| Formula | Symmetry | Case | Functional | Remark | Result | experiment |
|---|---|---|---|---|---|---|
| HfRhScZn | P4mm | (1 1 0) slab, 6.9 Å film | DFT-LDA | - | mean density of states in a window of roughly ±0.2 eV centred on EF 0.772 states/eV per atom | - |
| TeZn | Pmmn | - | r2SCAN meta-GGA | - | atomic volume 31 Å³ per atom | TeZn (F-43m): volume = 28.22 Å³/atom (diffraction) |
| Ga3LaRh | I4mm | (1 0 0) slab, 8.6 Å film | HSE06 hybrid DFT | - | calculated energy band gap 0.0 eV | - |
| CuO | P4_2/mmc | - | r2SCAN meta-GGA | - | atomic volume 11 Å³ per atom | CuO (C2/c): volume = 9.85 Å³/atom (diffraction) |
| LiO | Pnma | - | r2SCAN+rVV10 | - | formation energy from the elements -1.6 eV per atom | Li2O2 (P63/mmc): formation enthalpy = -634.3 kJ/mol (298 K) |
| Pb3SnTe4 | R-3m | selenium substituting for tellurium (next to 3 Pb and 3 Sn), 1 in 16 | r2SCAN meta-GGA | - | ΔE_sub -0.2 eV | - |
| Mn4RhCo3 | I4/mmm | - | AM05 | - | calculated energy band gap 0.0 eV | - |
| BaGe2Sb2 | C2/m | - | DFT (PBEsol) | - | bulk modulus 45 GPa | - |
| Al2C2Ti3W | P3m1 | neutral carbon vacancy defect (next to 6 Ti), 32-atom cell, from the pure elements | HSE06 hybrid DFT | doubtful: it includes the strain energy of another functional's geometry | E_f 3.3 eV | - |
| MgSc3Ir2 | P4/mmm | (110) surface, 6.6 Å film | HSE06 hybrid DFT | - | calculated energy band gap 0.0 eV | - |
| Co2NiSi2Ti | Pmn2_1 | neutral nickel antisite on the titanium site, 24-atom cell, from the pure elements | HSE06 hybrid DFT | doubtful: it includes the strain energy of another functional's geometry | E_f 1.3 eV | - |
| HfCo2Ga5 | I4/mmm | - | DFT (PBEsol) | - | C13 97.67 GPa; C33 213.2 GPa; C44 83.43 GPa; highest spin moment of any atom 0.144 Bohr magnetons; polycrystalline Poisson's ratio ν (Hill average) 0.263; longitudinal sound velocity vl (polycrystalline) 5.007 km s⁻¹ | - |